Simulation summary

LaLuO3 (space group P-3m1) by DFT-PBE => hole conductivity effective mass (directional harmonic mean) 5.949 m0
intermetallic Mn2PtZn (space group P4/mmm) by WC => density of electronic states g(E) within roughly 0.4 eV on either side of the Fermi level 0.773 states/eV per atom, maximum atom-resolved spin moment 3.528 μB
lead(II) selenide (space group Fm-3m), at 4 GPa by DFT-PBEsol => lattice parameter along the a axis 5.974 Å, theoretical density 8.917 g/cm³, mean nearest-neighbour (NN) spacing 2.987 Å, mean distance d_avg of the 6 nearest atoms from the Se site 2.987 Å; vs measured: PbSe (clausthalite, Fm-3m) at ambient pressure: density = 8.269 g/cm³ (X-ray); PbSe (rock salt, Fm-3m) at ambient pressure: a = 6.14 Å (298 K)
scandium gallium aluminum sulfide ScGa2AlS6 (space group R3) by DFT-PBEsol => θD from elastic constants 364.9 K
C14 Laves phase TiFe2 (space group P63/mmc), +2% biaxial strain in the (11-20) plane by DFT-PBEsol (remark: doubtful) => strain energy per atom 9.318 meV atom⁻¹
cubic caesium cadmium chloride (space group Pm-3m) by r2SCAN+rVV10 => cell volume per atom 28.6 Å³ per atom; vs measured: volume = 28.12 Å³/atom (diffraction)
PtS2Se6W3 (space group P3m1) by GFN1-xTB (tight binding) => cell volume per atom 17.8 Å³ per atom
tantalum tungsten nitride TaW3N4 (space group Pmm2) by SevenNet-0 (machine-learned potential) => heat of formation -0.39 eV per atom
AlGaIn2SSe3 (space group P3m1), -0.8% strain applied along the [1-100] axis by PBE+D3(BJ) => average electron effective mass 0.14 m0
ScPb2NbO6 (space group Amm2), -0.5% biaxial strain in the (001) plane by DFT (r2SCAN) (remark: doubtful) => average electron effective mass 1.02 m0
intermetallic Ta4Co7Ni (space group C2/m) by PET-OMat-S (machine-learned potential) (remark: without LO-TO splitting) => highest-frequency Γ mode without LO–TO splitting 368 cm^-1
SnHfO4 (space group Cmmm) by DFT-PBEsol => lattice parameter along the a axis 6.774 Å, unit-cell edge length b 6.825 Å, c 3.195 Å, theoretical density 8.122 g/cm³, mean nearest-neighbour (NN) spacing 2.073 Å
intermetallic Ba3Ca (space group P63/mmc) by DFT-PBEsol => heat of formation 0.10 eV per atom
TaNb2N3 (space group C2/m) by DFT-PBE => density of electronic states g(E) within roughly 0.4 eV on either side of the Fermi level 0.378 states/eV per atom
CuGe3Te4 (space group Cmmm), at 2 GPa by DFT-PBE => cell volume per atom 24.3 Å³ per atom
strontium hafnium copper antimonide SrHfCu2Sb4 (space group P4mm) by PET-MAD-S 1.6 (machine-learned potential) => lowest zone-centre optic mode frequency (negative when imaginary) 11.92 cm^-1
C4SiSn3 (space group P-43m) by SevenNet-l3i5 (machine-learned potential) => compression modulus 133 GPa
Nb5Si3 (space group I4/mcm) by DFT-PBE => density of electronic states g(E) within roughly 0.4 eV on either side of the Fermi level 0.421 states/eV per atom
Ga2SSe, 2D sheet by DFT (r2SCAN) (remark: without LO-TO splitting) => highest-frequency Γ mode without LO–TO splitting 340 cm^-1
triiron silicide (space group Pm-3m) by DFT-PBE => cell volume per atom 11.4 Å³ per atom; vs measured: Fe3Si (Fm-3m): volume = 11.24 Å³/atom (diffraction)
Al3AsNP (space group Imm2) by DFT-PBEsol => cell volume per atom 17.0 Å³ per atom
intermetallic PdCo11 (space group Pmm2), at 10 GPa by DFT-PBEsol => total magnetic moment per atom 1.47 μ_B/atom
hafnium zirconium titanium nitride HfZrTi2N4 (space group Pmmm), (010) biaxial strain, ε = +0.8% by DFT-PBE => distance from N to its farthest first-shell neighbor 2.265 Å, perpendicular strain ε⊥ along the (010) normal -0.300 %
AlAs2In3P2 (space group Pmm2) by PBEsol+D3(BJ) => computed minimum direct band gap 0.458 eV